Simulation summary

Ag2CuIn (#156) (under an applied pressure of 5 GPa) was studied in PET-MAD-S 1.6 (machine-learned potential), where its volume per atom equals 16.5 Å3/atom. Ag2Cl3 (R-3c) was studied in DFT (LDA), where its volume per atom equals 20.9 Å3/atom. Hf2ZrTiO8 (#6) was studied in PET-MAD-S 1.6 (machine-learned potential), where its volume per atom equals 11.3 Å3/atom. BeZnSeTe (#25) ((100) plane strained biaxially by +2.4%) was studied in DFT (LDA), where its volume per atom equals 22.3 Å3/atom. HfMoN2 (#187) (under an applied pressure of 10 GPa) was studied in PET-OMAD-S (machine-learned potential), where its volume per atom equals 10.3 Å3/atom. Within PET-OMat-S (machine-learned potential), TiWN2 (#25) is found to have a volume per atom of 10.0 Å3/atom. Mo4S7Se (#6) was studied in PET-OMAD-S+D3(BJ) (machine-learned potential), where its volume per atom equals 16.6 Å3/atom. Within PET-OMat-S (machine-learned potential), LaMn4In8 (I4/mmm) is found to have a volume per atom of 19.3 Å3/atom. Ge2TiSiN4 (#82) was studied in DFT-r2SCAN, where its volume per atom equals 13.2 Å3/atom. Within MACE-MPA-0 (machine-learned potential), InGaMgO4 (#160) is found to have a volume per atom of 12.1 Å3/atom. Within PET-MAD-S 1.6 (machine-learned potential), ZrSi2O6 (#21) is found to have a volume per atom of 17.0 Å3/atom. Ti5Sn3 (P63/mcm) (+2.4% biaxial strain in the (0001) plane) was studied in PET-OMat-S (machine-learned potential), where its volume per atom equals 19.9 Å3/atom. In the lab, unstrained Ti5Sn3 (P63/mcm) shows a volume of 19.13 Å³/atom (diffraction). Within DFT-PBE, CuAlCr4S8 (#216) (uniaxial strain ∥ [111]: +2%) is found to have a volume per atom of 17.8 Å3/atom. Within PET-OMAD-S (machine-learned potential), AlB2-type magnesium diboride (uniaxial strain ∥ [1-100]: +1.5%) is found to have a volume per atom of 9.6 Å3/atom. When unstrained MgB2 (P6/mmm) is measured, the volume is 9.68 Å³/atom (diffraction). SiSn (#44) was studied in GFN1-xTB (tight binding), where its volume per atom equals 28.6 Å3/atom. PtNi2 (P2/m) (+0.5% biaxial strain in the (001) plane) was studied in PET-OMat-S (machine-learned potential), where its volume per atom equals 12.7 Å3/atom. Within DFT-PBEsol, TaN (I41md) is found to have a volume per atom of 10.7 Å3/atom. In the lab, TaN (P6/mmm) shows a volume of 11.31 Å³/atom (diffraction). Ga2BAl3N6 (#157) was studied in DFT-PBEsol, where its volume per atom equals 9.8 Å3/atom. SiGe7 (#25) was studied in DFT-PBE, where its volume per atom equals 23.5 Å3/atom. HfTiCu2Ge2 (#107) was studied in DFT-PBE, where its volume per atom equals 15.7 Å3/atom. In3GaPSb3 (#25) ((001) plane strained biaxially by +2.25%) was studied in PBEsol+D3, where its volume per atom equals 31.1 Å3/atom. Within DFT-PBEsol, Ag2Ga2SeTe3 (#42) is found to have a volume per atom of 24.0 Å3/atom. Within CHGNet 0.3.0 (machine-learned potential), Zr2Nb3C2N3 (#160) (under an applied pressure of 12 GPa) is found to have a volume per atom of 11.2 Å3/atom. TaTiO4 (Cmmm) was studied in DFT-PBE, where its volume per atom equals 11.5 Å3/atom.